DFT results

Task: estimate the DFT (PBE) result for vacancy-ordered double perovskite Cl6Cs2Ti ((001)-plane biaxial strain: +1.6%).
Answer: energy relative to the unstrained cell 0.700 meV/atom and mean in-plane stress, positive in tension 0.203 GPa

Task: estimate the SCAN result for 3C-CSi.
Answer: calculated band gap 1.7 eV
Experimentally, CSi (F-43m) has a band gap of 2.3 eV.

Task: estimate the GW (G0W0@PBEsol) result for CLi2N2 (space group I4/mmm).
Answer: calculated smallest direct gap 5.936 eV

Task: estimate the PET-OMat-S (machine-learned potential) result for AsB2InP2 (space group P3m1).
Answer: lowest optical phonon at the zone centre (negative if imaginary) 74.63 cm⁻¹

Task: estimate the DFT (PBE) result for rock-salt PbSe (space group Fm-3m) (-2% uniaxial strain along [001]).
Answer: energy relative to the unstrained cell 4.821 meV/atom and uniaxial stress, positive in tension -2.618 GPa

Task: estimate the mBJ result for Si2GeSn (space group P-4m2) (-1.5% biaxial strain in the (001) plane, other dimensions held).
Answer: calculated band gap 0.8 eV

Task: estimate the DFT (PBEsol) result for AlTi (space group P-6m2) (m/n superlattice, m = 3, n = 3).
Answer: volume 16 Å³/atom

Q: What does DFT (PBEsol) give for antifluorite Rb2Te (space group Fm-3m) (-3% uniaxial strain along [001])?
A: The calculated smallest direct gap is 2.147 eV.